[PET-OMat-S (machine-learned potential)] hexagonal-diamond Ge (P63/mmc), +2.4% biaxial strain in the (10-10) plane: volume = 24.9 Å³/atom [experiment: unstrained Ge (Fd-3m): volume 22.64 Å³/atom (298 K, diffraction)]
[rev-vdW-DF2] SbCoS3 (P4mm, tetragonal): mean density of states in a window of roughly ±0.2 eV centred on EF = 0.743 states/eV per atom
[PBEsol] zirconium titanate (ZrTiO4) (Pmn21, orthorhombic), -2% biaxial strain in the (001) plane: calculated bandgap = 3.71 eV [experiment: unstrained ZrTiO4 (alloy, Pbcn): band gap 3.65 eV (diffuse reflectance at room temperature)]
[PBEsol] Li3Co2NiO6 (C2/m), -1.6% biaxial strain in the (001) plane: unit cell dimension a = 12.28 angstrom, cell parameter along the b axis = 2.763 angstrom, c lattice constant = 5.711 angstrom, theoretical density = 5.147 g cm⁻³, mean distance to the closest neighbouring atom = 1.922 angstrom, shortest Li–neighbor distance in the first coordination shell = 1.977 angstrom
[PET-OMat-S (machine-learned potential)] Mg4SSe2Te (Pm, monoclinic): volume = 27.6 Å³/atom
[PET-OMAD-S (machine-learned potential)] InAlN2 (Pm, monoclinic), Pm order with 56% unlike pairs (remark: doubtful: the cells may differ in a second way, such as a distortion that only some of them made, so their differences needn't come from the stated change): relative energy vs. the Pm ordering with 44% heteroatomic pairs = -1.158 meV atom⁻¹
[PBEsol] sodium hexachloroniobate (NaNbCl6), 2D sheet, -1.5% biaxial strain in its plane: ionization potential (IP) = 7.62 eV
[SCAN] Pb3Sr (Pm-3m, cubic): volume = 31.0 Å³/atom [experiment: Pb3Sr (P4/mmm): volume 30.84 Å³/atom (diffraction)]
[PBE] Hg2SSe (P3m1, trigonal), -0.75% biaxial strain in the (0001) plane: lowest Γ-point phonon frequency excluding acoustic modes (imaginary reported as negative) = 22.33 cm-1
[LDA] SnHfO4 (Cmmm, orthorhombic): hole conductivity effective mass (directional harmonic mean) = 1.621 m₀
[GFN1-xTB (tight binding)] w-boron arsenide (remark: without LO-TO splitting): highest phonon wavenumber at q = 0 (without LO–TO splitting) = 709 cm-1 [experiment: BAs (zinc blende, F-43m): highest zone-centre phonon 698 cm⁻¹ (single crystal, 294 K, Raman spectroscopy)]
[BLYP] Au2CuIn3Sn6 (P3m1), +1.6% biaxial strain in the (0001) plane: mean density of states in a window of roughly ±0.4 eV centred on EF = 0.448 states/eV per atom
[HSE06@PBE] alpha-germanium monosulfide: calculated minimum direct band gap = 1.811 eV [experiment: smallest direct gap 1.6 eV (single crystal, room-temperature absorption)]
[PBEsol] CeC3O6H3 (R3m, rhombohedral), -2% biaxial strain in the (0001) plane: strain perpendicular to the (0001) plane = 1.834 %
[PET-OMat-S (machine-learned potential)] Cu4PtEr (F-43m, cubic) (remark: without LO-TO splitting): highest phonon wavenumber at q = 0 (without LO–TO splitting) = 299 cm-1
[LDA] TiHfPb2O6 (Fm-3m, cubic): hole conductivity effective mass (directional harmonic mean) = 0.429 m₀